Calculated properties

Compound  Space group  Case  Theory  Remark  Result  expt.
BaAlAuGa2  Imm2  -  PBEsol  -  formation enthalpy -0.55 eV/atom  -
Zn2TiO4 (zinc orthotitanate)  Imma  -  BLYP  -  average volume per atom 11.6 Å³/atom  Zn2TiO4 (P4322): volume = 10.81 Å³/atom (diffraction)
HfRu2In  Immm  -  r²SCAN  -  a-axis length 4.540 angstrom; unit cell dimension b 4.543 angstrom; c lattice constant 6.423 angstrom; mass per unit volume 12.42 g cm⁻³; mean NN distance 2.780 angstrom; avg. distance from In to its 8 NNs 2.781 angstrom  -
Ga2PN  Cm  -  r²SCAN  -  isotropic shear modulus μ (Hill approximation) 71.02 GPa; isotropic Young's modulus in the Voigt–Reuss–Hill (VRH) scheme 177.8 GPa; Γ-point frequency of the computational cell's topmost phonon branch 576.5 cm⁻¹; ΔH_mix relative to GaN (P63mc) and GaP (P63mc) 253.5 meV atom⁻¹; VRH Poisson's ratio 0.252; HV (empirical estimate) 10.72 GPa  -
InTaF6  R-3  -  HSE06  -  formation enthalpy -3.03 eV/atom  -
CaLuZn  I4mm  -  r²SCAN+SOC  -  theoretical band gap Eg 0.00 eV  -
Pb4CdSTe4  R-3m  at 4 GPa  r²SCAN  -  average volume per atom 29.5 Å³/atom  -
Ta5Ru3  Cmmm  -  PBEsol  -  resistivity ρ at 300 K 29.5 uOhm cm  -
KNaS2O5  P21/m  -  r²SCAN  -  isotropic shear modulus μ (Hill approximation) 4.21 GPa; isotropic Young's modulus in the Voigt–Reuss–Hill (VRH) scheme 11.53 GPa; Γ-point frequency of the computational cell's topmost phonon branch 1243 cm⁻¹; VRH Poisson's ratio 0.370; vL (polycrystal) 3.095 km s⁻¹; polycrystalline shear wave velocity 1.407 km s⁻¹  -
BaAu  P63/mmc  -  r²SCAN  -  mass per unit volume 7.960 g cm⁻³; mean NN distance 3.089 angstrom; a-axis length 5.389 angstrom; c lattice constant 5.545 angstrom; mean Au-site bond distance (CN = 2) 2.772 angstrom  -
Pd2AgSn2  P3m1  -  LDA  -  electronic DOS in a window of about ±0.2 eV centered on the Fermi energy 0.340 states/eV per atom  -
Ta2O5 (tantalum pentoxide)  C2/m  under an applied pressure of 3 GPa  HSE06  -  theoretical band gap Eg 3.60 eV  Ta2O5 (phase not stated) at ambient pressure: band gap = 3.9 eV
B8 barium oxide  -  -1% isotropic strain within the (10-10) plane  PET-OMAD-S+D3(BJ) (machine-learned potential)  without LO-TO splitting  top zone-centre optical mode 434 cm⁻¹  unstrained BaO (Fm-3m): highest zone-centre phonon = 146 cm⁻¹ (infrared TO mode)
MgSnSSe  C2/m  -  HSE06  -  avg. distance from Sn to its 6 NNs 3.001 angstrom  -
Mg2Cu3Bi  R-3m  -  r²SCAN  -  lowest zone-centre optic mode frequency (negative when imaginary) 67.89 cm⁻¹  -
NdIrSi3  I4mm  in the unit cell of NdCoSi3  PBEsol+U  -  electronic DOS in a window of about ±0.2 eV centered on the Fermi energy 0.311 states/eV per atom; electron spin polarization in an energy window around EF 6.95 %; largest atomic spin magnetic moment 2.866 Bohr magnetons  -